[r²SCAN] orthorhombic ordered Al0.8Ga0.2N (Immm): volume = 8.5 Å³ per atom
[HSE12] eta-Ti3N2 (R-3m): volume = 10.9 Å³ per atom
[r²SCAN] monoclinic Nb6AlIn2C3 (Cm): volume = 15.4 Å³ per atom
[GGA-PBEsol] monoclinic ordered Si0.5Ge0.375Sn0.125 (Cm), -2% biaxial strain in the (001) plane: volume = 22.7 Å³ per atom
[r²SCAN] cubic AgNi4Sn (F-43m): volume = 13.1 Å³ per atom
[MACE-MPA-0 (machine-learned potential)] cubic MgLu3N (Pm-3m): volume = 21.0 Å³ per atom
[DFT-LDA] hexagonal Zr3Cu4Ga2 (P-62m): volume = 15.2 Å³ per atom
[vdW-DF-cx] monoclinic CaWO4 (P2/c), -0.8% biaxial strain in the (100) plane: volume = 12.5 Å³ per atom [observed: unstrained CaWO4 (I41/a): volume 13.02 Å³/atom (298 K, diffraction)]
[PET-MAD-S 1.6 (machine-learned potential)] LiCa2AgCl6 (R3): volume = 24.6 Å³ per atom
[rMS-RPBEl] L21 Co2FeSn: volume = 13.3 Å³ per atom
[GFN1-xTB (tight binding)] tetragonal Si4CGe3 (P-4m2): volume = 19.4 Å³ per atom
[HSE06+D3] trigonal CaMgVI6 (P312), +1% biaxial strain in the (0001) plane: volume = 37.5 Å³ per atom
[GGA-PBEsol] ScHfN (P-6m2): volume = 15.1 Å³ per atom
[SCAN+rVV10] LaAuZnP2 (P3m1): volume = 20.4 Å³ per atom
[optB88-vdW] rhombohedral Sc2PbSnO6 (R3), +1% biaxial strain in the (0001) plane: volume = 13.4 Å³ per atom
[GGA-PBEsol] Ta2VCrCo2 (C2/m): volume = 13.1 Å³ per atom
[r²SCAN] LaNaSeTe (R-3m): volume = 32.3 Å³ per atom
[GFN1-xTB (tight binding)] rhombohedral ordered In0.6Al0.4P0.8Sb0.2 (R3m), +4.5% biaxial strain in the (0001) plane: volume = 26.0 Å³ per atom
[SevenNet-0 (machine-learned potential)] LaNiCu2 (R-3m): volume = 18.1 Å³ per atom
[GGA-PBEsol] tetragonal ScTiAu4Al2 (P4/mmm): volume = 16.7 Å³ per atom
[r²SCAN] La2Ni2Zn (Immm): volume = 20.3 Å³ per atom
[r²SCAN+D3(BJ)] K3Lu3Se4S2 (C2/m): volume = 26.6 Å³ per atom
[r²SCAN+D3(BJ)-ATM] tetragonal ZrZn2Si (P4/mmm): volume = 15.6 Å³ per atom
[MACE-MPA-0 (machine-learned potential)] monoclinic ordered In0.5Ga0.25Al0.25P0.5As0.5 (Cm): volume = 25.0 Å³ per atom
[PET-OMat-S (machine-learned potential)] tetragonal La2AsSe (P4/mmm): volume = 29.0 Å³ per atom
[CHGNet 0.3.0 (machine-learned potential)] tetragonal ordered Ta2.5Nb0.5C2 (P4/m): volume = 12.4 Å³ per atom
[PET-OMat-S+D3(BJ) (machine-learned potential)] rhombohedral AlTe (R-3m), +0.75% biaxial strain in the (0001) plane: volume = 30.8 Å³ per atom
[MS-PBEl] orthorhombic CoNiAgIr (Pmm2), -0.5% uniaxial strain along [010]: volume = 13.6 Å³ per atom
[rigid-ion Morse (force field)] BaSr5O6 (P-62m): volume = 17.8 Å³ per atom
[GGA-PBEsol] triclinic ordered CuHgScTe0.5S2.5 (P1): volume = 23.1 Å³ per atom
[r²SCAN] rhombohedral Zr2Ir3In2 (R-3m): volume = 19.1 Å³ per atom
[HSE12s] rhombohedral In2Al3AsBi4 (R3m): volume = 32.4 Å³ per atom